Calculated properties

Crystal, Symmetry, Case, Functional, Remark, Result, lab value
tetragonal Cd4TeS3, I-42m, -, r²SCAN+rVV10, -, shear modulus of elasticity 15 GPa; elastic modulus (E) 42 GPa, -
monoclinic HgRu47Co16, Cm, -, r²SCAN, -, bulk modulus 282 GPa, -
monoclinic HfAu3Te4, C2/m, -, r²SCAN, -, volume 30 Å³/atom, -
rhombohedral HfMgN2, R-3m, -, r²SCAN, -, magnetization M 0.0 μ_B/atom, -
antiperovskite InLu3N, Pm-3m, -, r²SCAN, -, volume 20 Å³/atom, volume 20.39 Å³/atom (diffraction)
NdP3O9·3H2O, P-6, (20-21) surface, r²SCAN, -, γ_surf 0.5 J/m², -
monoclinic FeBe15O16, Cm, -, HSE, -, calculated bandgap energy 3.9 eV, -
GaP, -, -, a search for surface states (r²SCAN), -, calculated band gap narrowing due to unoccupied surface states 0.53 eV; calculated energy by which filled surface states extend into the bandgap 0.00 eV; calculated total in-gap energy width of surface states 0.53 eV, -
c-BAs, -, -, r²SCAN, -, donor level depth EC − ED (hydrogenic model) 50.9 meV; effective Bohr radius of a hydrogenic donor 14.8 Å; static permittivity εs in the screened Coulomb potential of a point charge 9.4, -
cubic SrN2O6, Pa-3, -, DD-r²SCANH with spin-orbit coupling, -, Eg^dir − Eg (DD-r2SCANH) 0.00 eV, -
rhombohedral Ru3Sc3Pa(0001), R3m, -, r²SCAN, -, γ_surf 1.7 J/m², -
orthorhombic V2RaO6, Pnma, -, HSE, -, calculated bandgap energy 4.4 eV, -
tetragonal Pd2ErSi2, I4/mmm, -, r²SCAN, 4f moments left out, magnetization M 0.0 μ_B/atom, "saturation moment per atom 1.52 μB (single crystal, in a saturating field, along c, 1.8 K, vibrating-sample magnetometry at 120 kOe along the easy c axis)"
HfTeSe4, Cmc21, -, r²SCAN+D4, -, shear modulus of elasticity 14 GPa; elastic modulus (E) 35 GPa, -
BaPd2Zn2, I4/mmm, -, r²SCAN, -, volume 21 Å³/atom, -
hexagonal Fe3MnZr2, P6_3/mmc, -, r²SCAN, -, bulk modulus 128 GPa, -
tetragonal Hf2N, P4_2/mnm, -, GGA-PBEsol, -, volume 15 Å³/atom, -
orthorhombic TiRb2P2, Ibam, -, optB86b-vdW, -, magnetization M 0.0 μ_B/atom, -
Cu4Hg8PdGa3S16, I-4, -, r²SCAN, -, formation energy per atom -0.4 eV atom⁻¹, -
trigonal Zr3Te2S4, P-3m1, -, HSE06+D3, -, volume 23 Å³/atom, -
Pb27CrSn8Te36, Amm2, -, r²SCAN+rVV10, -, volume 33 Å³/atom, -
InGa2AlO6, C2/c, interstitial H, the study of a defect in DD-RSH-CAM (with r²SCAN's lattice and size correction), -, "H⁺ interstitial formation energy for EF at the top of the valence band (DD-RSH-CAM, chemical potential set by H2 gas) -3.73 eV", -
orthorhombic Ni2K3O4, Cmcm, -, r²SCAN+U, -, bulk modulus 48 GPa, -
rhombohedral Tl2Pd3Se2, R-3m, -, r²SCAN, -, theoretical density 9.89 g/cm³; energy relative to the most stable decomposition products -18 meV atom⁻¹; cohesive energy per atom 3.47 eV atom⁻¹; D(EF) 0.51 per eV per atom, -
orthorhombic MnGdB4(211), Pbam, -, r²SCAN, -, vacuum work function 3.8 eV, -
CuMnO2, C2/m, -, r²SCAN+U, -, surface V_O formation energy 4.00 eV, -
NaAg8Al4, I4/mmm, -, r²SCAN+rVV10, -, formation energy per atom -0.1 eV atom⁻¹, -
NdGaSb2, I-42d, -, r²SCAN, -, volume 27 Å³/atom, -
monoclinic Ta3Zr2Ge4(011), P2_1/c, -, r²SCAN, -, γ_surf 1.9 J/m², -
tetragonal SnAl2Te, I-42d, -, HSE, -, calculated minimum direct band gap 1.71 eV; calculated band gap including spin-orbit coupling 1.46 eV, -
monoclinic PtLiK3O4(010), C2/c, -, r²SCAN, -, γ_surf 0.3 J/m², -
cubic Sn12Au4Ca, Im-3, "neutral Sn-site vacancy, Sn-rich", r²SCAN, -, ΔEf 1.4 eV, -